Computed values

1. Ti$_3$ZnAlIn (I4/mmm): DFT-LDA density of states within about 0.4 eV of the Fermi level 0.897 states/eV per atom
2. GaBiSe$_4$ (Cmmm): DFT-LDA lowest optical phonon at the zone centre (negative if imaginary) -80.72 cm⁻¹
3. MgZn$_5$CdS$_7$ (Cm): evGW0@r2SCAN theoretical band gap 3.47 eV
4. CrMoCo$_8$ (P4/m): DFT (r2SCAN) (remark: doubtful) density of states within about 0.2 eV of the Fermi level 0.808 states/eV per atom, spin polarisation near the Fermi level -66.03 %, largest spin moment on one atom 2.610 μB
5. LiO (P-6m2), at 4 GPa: DFT (PBEsol) (remark: doubtful) mean lattice thermal conductivity at 300 K 8.329 W/(m K), lattice thermal conductivity along the c axis at 300 K 10.32 W/(m K), mean lattice thermal conductivity at 300 K with a single isotope of each element 8.386 W/(m K)
6. scheelite-type LuVO$_4$ (I4$_1$/a), biaxially strained by +1% in the (110) plane: DFT (r2SCAN) energy relative to the unstrained cell 1.731 meV/atom, mean in-plane stress, positive in tension 2.450 GPa
7. WMoAgAl$_9$ (P312): hybrid DFT (HSE06) theoretical band gap 0.00 eV
8. FeB (P$\bar{6}$m2): DFT (r2SCAN) volume 8.0 Å³ per atom; vs lab value: FeB (Pnma): volume = 8.23 Å³/atom (300 K, diffraction)
9. Zr$_3$TiP$_2$Se$_4$ (Pm): optB88-vdW (remark: doubtful) density of states within about 0.2 eV of the Fermi level 0.431 states/eV per atom
10. SrCd5O6 (C2/m): MACE-MPA-0+D3(BJ) (machine-learned potential) shear modulus (Hill average) 43.39 GPa, Young's modulus (Hill average) 115.6 GPa, highest zone-centre vibration of the computed cell 443.8 cm⁻¹, Poisson's ratio (Hill average) 0.332, longitudinal speed of sound in a polycrystal 4.807 km/s, transverse speed of sound in a polycrystal 2.409 km/s
11. PbGe2Si2 (Imm2): DFT (PBEsol) bulk modulus 62 GPa
12. Zr6Ti4CuAg (I4/mmm): DFT-LDA density of states within about 0.4 eV of the Fermi level 1.198 states/eV per atom